AlGa3N3As in Cm by r2SCAN meta-GGA → volume 13.5 Å³/atom
Ba2ZrTiO6 in Amm2 by PET-MAD-S 1.6 (machine-learned potential) → volume 14.1 Å³/atom
SnPb2SiGe4 in Amm2, (010)-plane biaxial strain: -0.75% by r2SCAN meta-GGA → volume 27.9 Å³/atom
Mg2GeSiN4 in Pc, +0.75% [010] uniaxial strain by PET-OMat-S (machine-learned potential) → volume 11.5 Å³/atom
Sc3In3GaN7 in R3m, (0001)-plane biaxial strain: +0.75% by DFT (PBEsol) → volume 11.7 Å³/atom
Ba2YCu5S6 in C2/m, (100)-plane biaxial strain: +0.75% by MACE-MPA-0 (machine-learned potential) → volume 20.9 Å³/atom
high quartz (silica), +1.5% [1-100] uniaxial strain by non-SCC DFTB (tight binding) → volume 13.1 Å³/atom; vs measured: unstrained SiO2 (P6222): volume 13.23 Å³/atom (diffraction)
B2 AuCd in Pm-3m by PET-OMAD-S (machine-learned potential) → volume 18.2 Å³/atom; vs measured: volume 18.30 Å³/atom (diffraction)
ordered Cd0.5Hg0.5Se in P-4m2, (001)-plane biaxial strain: -0.5% by Stillinger-Weber (force field) → volume 27.8 Å³/atom
Be3ZnS2Se2 in P3m1 by DFT (PBEsol) → volume 16.8 Å³/atom
SbGaN2 in P-4m2 by SevenNet-l3i5 (machine-learned potential) → volume 14.7 Å³/atom
MgW in Cmmm by PET-OMat-S (machine-learned potential) → volume 17.1 Å³/atom; vs measured: MgW (P2/c): volume 32.58 Å³/atom (diffraction)